## LaDyO<sub>3</sub> (space group Ia-3, #206), random-alloy phase
r²SCAN results
ΔH<sub>f</sub>: -3.77 eV atom⁻¹

## LaSc<sub>x</sub>Rh<sub>1−x</sub>O<sub>3</sub> (x = 0.25) (space group Pnma, #62), random-alloy phase
r²SCAN results
ΔH<sub>f</sub>: -2.75 eV atom⁻¹

## Bi2Ti4O11 (space group C2/m)
r²SCAN results
ΔH<sub>f</sub>: -2.75 eV atom⁻¹

## Cu<sub>0.333</sub>Ag<sub>2.667</sub>PSe<sub>4</sub> (space group Pmn2<sub>1</sub>, #31), random-alloy phase
r²SCAN results
ΔH<sub>f</sub>: -0.16 eV atom⁻¹

## Ba<sub>x</sub>Ca<sub>1−x</sub>Zn<sub>2</sub>Si<sub>2</sub> (x = 0.75) (space group I4/mmm, #139), random-alloy phase
r²SCAN results
ΔH<sub>f</sub>: -0.34 eV atom⁻¹

## beta-N<sub>4</sub>Si<sub>3</sub> (space group P6<sub>3</sub>/m, #176)
r²SCAN results
ΔH<sub>f</sub>: -1.28 eV atom⁻¹
lab value: formation enthalpy -828 kJ/mol (powder, 298.15 K, fluorine combustion calorimetry)

## NiAs-type PdTe
r²SCAN results
ΔH<sub>f</sub>: -0.35 eV atom⁻¹
lab value: formation enthalpy -39 kJ/mol (298 K)

## SrGa2Sb2O7 (space group R32)
r²SCAN results
ΔH<sub>f</sub>: -2.01 eV atom⁻¹

## Gd<sub>2</sub>Si<sub>0.625</sub>Ge<sub>0.375</sub>O<sub>5</sub> (space group P2<sub>1</sub>/c, #14), random-alloy phase
r²SCAN results
ΔH<sub>f</sub>: -3.39 eV atom⁻¹

## YN<sub>1−x</sub>S<sub>x</sub> (x = 0.767) (space group Fm-3m, #225), random-alloy phase
r²SCAN results
ΔH<sub>f</sub>: -2.14 eV atom⁻¹

## Sr<sub>x</sub>Ba<sub>1−x</sub>WO<sub>4</sub> (x = 0.65) (space group I4<sub>1</sub>/a, #88), random-alloy phase
r²SCAN results
ΔH<sub>f</sub>: -2.88 eV atom⁻¹

## AgHI<sub>2</sub> (space group Pccm, #49)
r2SCAN+rVV10 results
ΔH<sub>f</sub>: -0.09 eV atom⁻¹